- chalcopyrite AgInSe$_{2}$, $\mathrm{Ge_{In}}$, x_Ge = 12.5%: PBEsol unit-cell edge length a 6.056 Å, unit cell dimension c 11.85 Å, average nearest-neighbor distance at the 4-coordinate dopant site 2.530 Å, per-atom volume change ΔV/V$_{0}$ -0.584 %
- Ga$_{2}$Al$_{5}$P$_{2}$As$_{5}$ in Cm: PBE unit-cell edge length a 6.946 Å, b-axis lattice constant 4.010 Å, unit cell dimension c 23.03 Å
- tetragonal MoO$_{2}$: PBEsol unit-cell edge length a 4.620 Å, unit cell dimension c 3.163 Å, density ρ 6.295 g/cm³, mean NN distance 1.992 Å, minimum interatomic distance 1.992 Å [measured: a = 4.847, c = 2.814 Å (diffraction); MoO2 (P21/c): density = 6.4 g/cm³ (283 K)]
- CuAu-I ordered InGaAs2 in P-4m2, Ge substituting for Ga, under +1.5% of biaxial strain in the (001) plane, 12.5% Ge: PBE unit-cell edge length a 4.277 Å, unit cell dimension c 5.936 Å, average nearest-neighbor distance at the 4-coordinate dopant site 2.571 Å, per-atom volume change ΔV/V$_{0}$ 0.535 %
- As4Se5S, sheet: PBE (remark: doubtful) unit-cell edge length a 4.567 Å
- Mg2Zn3S5 in Cm: PBEsol unit-cell edge length a 6.691 Å, b-axis lattice constant 3.863 Å, unit cell dimension c 16.02 Å
- ScNb in P$\bar{6}$m2: PBE unit-cell edge length a 3.065 Å, unit cell dimension c 5.059 Å, density ρ 5.564 g/cm³, mean NN distance 3.065 Å, minimum interatomic distance 3.065 Å
- WSeTe, $\mathrm{As_{Te}}$ in a sheet, 1 out of 12: PBE unit-cell edge length a 3.425 Å, height difference Δz between the highest and lowest atoms 3.620 Å, average nearest-neighbor distance at the 3-coordinate dopant site 2.576 Å, change in the in-plane area per atom -0.713 %
- GaP: PBE unit-cell edge length a 5.503 Å [measured: a = 5.45 Å (zinc blende)]
- ordered Sb$_{2}$Se$_{0.5}$Te$_{2.5}$ in C2/m: PBEsol unit-cell edge length a 19.95 Å, b-axis lattice constant 4.227 Å, unit cell dimension c 7.315 Å, density ρ 6.529 g/cm³, mean NN distance 3.001 Å, interaxial angle β in the conventional cell 96.96 degrees
- Sn$_{2}$Si$_{4}$C$_{5}$Ge in Cm, $\mathrm{B_{Si}}$ (site 3 of 4), x_B = 25%: r²SCAN unit-cell edge length a 17.42 Å, b-axis lattice constant 3.171 Å, unit cell dimension c 5.841 Å, average nearest-neighbor distance at the 3-coordinate dopant site 1.791 Å, per-atom volume change ΔV/V$_{0}$ -6.427 %
- SrCd, (110)-oriented film, with a thickness of about 11 Å: PBEsol unit-cell edge length a 3.978 Å, b-axis lattice constant 5.626 Å, mean NN distance 3.335 Å, height difference Δz between the highest and lowest atoms 8.595 Å
- Sc$_{4}$AlInN$_{6}$ in C2/m: PBE unit-cell edge length a 16.31 Å, b-axis lattice constant 3.184 Å, unit cell dimension c 5.521 Å
- HfTiSe4 in P-3m1, Zr substituting for Ti, 1 in 4: PBE+D3(BJ) unit-cell edge length a 3.637 Å, unit cell dimension c 11.96 Å, average nearest-neighbor distance at the 6-coordinate dopant site 2.667 Å, per-atom volume change ΔV/V$_{0}$ 2.267 %
- CrVO$_{3}$ in R32, $\mathrm{Ni_{Cr}}$, 1 out of 8: PBE unit-cell edge length a 4.923 Å, unit cell dimension c 14.05 Å, average nearest-neighbor distance at the 6-coordinate dopant site 2.073 Å, per-atom volume change ΔV/V$_{0}$ -0.084 %
- Sc$_{3}$B$_{5}$As$_{8}$ in Pm: PBEsol unit-cell edge length a 5.646 Å, b-axis lattice constant 3.335 Å, unit cell dimension c 14.10 Å, density ρ 4.992 g/cm³, mean NN distance 2.149 Å, interaxial angle β in the conventional cell 98.86 degrees